DFT results

## HfSTe [P2_1/m]
r²SCAN+rVV10 results
cell volume per atom: 27.7 A^3/atom

## Pd6AuCu [P4/mmm]
SOGGA results
remark: doubtful
density of electronic states g(E) within roughly 0.2 eV on either side of the Fermi level: 1.021 states/eV per atom

## CmSe2 [P4/nmm]
PBEsol+SOC results
calculated band gap E_g: 0.00 eV

## trinickel diselenide (Ni3Se2) [Cmcm]
DFT-PBEsol results
density of electronic states g(E) within roughly 0.2 eV on either side of the Fermi level: 0.793 states/eV per atom

## Cu2MnF6 [C2/m]
PBEsol+SOC results
density of electronic states g(E) within roughly 0.2 eV on either side of the Fermi level: 0.422 states/eV per atom
highest spin moment of any atom: 3.634 Bohr magnetons
largest absolute orbital contribution to an atom's magnetic moment: 0.072 Bohr magnetons

## Pb2SnHf3O9 [Cmmm]
DFT-r2SCAN results
ρ_calc: 9.634 g/cm³
mean NN distance: 2.208 angstrom
lattice parameter a: 5.821 angstrom
b-axis lattice constant: 17.46 angstrom
lattice parameter c: 4.113 angstrom
mean distance d_avg of the 6 nearest atoms from the Hf site: 2.058 angstrom

## rhombohedral barium titanate
vdW-DF-C09 results
cell volume per atom: 12.7 A^3/atom
expt.: volume 12.84 Å³/atom (diffraction)

## ScBr2I [C2/m]
DFT (LDA) results
calculated band gap E_g: 2.39 eV

## LiLaS2 [R-3m]
MACE-MPA-0+D3(BJ) (machine-learned potential) results
cell volume per atom: 21.9 A^3/atom

## YLu3Cu4C4 [Pmm2]
DFT-r2SCAN results
relative energy vs. I-42m ordering: -0.617 meV atom⁻¹

## Sc4Mn4PbSi3 [I4mm], ferromagnetic (110) sheets with alternating magnetization
DFT-PBEsol results
density of electronic states g(E) within roughly 0.4 eV on either side of the Fermi level: 0.893 states/eV per atom
highest spin moment of any atom: 0.000 Bohr magnetons
energy relative to the FM-initialized state: 23.66 meV per Mn atom

## Pd2CuGa [P4/mmm]
DFT-HSE06 results
cell volume per atom: 13.9 A^3/atom

## Ba4Hf3TiO11 [P4mm]
MACE-MPA-0 (machine-learned potential) results
cell volume per atom: 15.4 A^3/atom

## UAsSe [I4/mmm]
DFT-HSE06 results
cell volume per atom: 23.0 A^3/atom
expt.: UAsSe (P4/nmm): volume 22.11 Å³/atom (diffraction)

## Mg2Mo4NiRh5 [I4/mmm], -2% biaxial strain in the (001) plane
DFT-r2SCAN results
cell volume per atom: 14.1 A^3/atom

## Zr2IrRh3 [R-3m]
PBEsol+DMFT results
largest paramagnetic-state d-shell local moment at long times: 0.057 Bohr magnetons
max. instantaneous d moment: 1.262 Bohr magnetons
mass enhancement m*/m: 1.066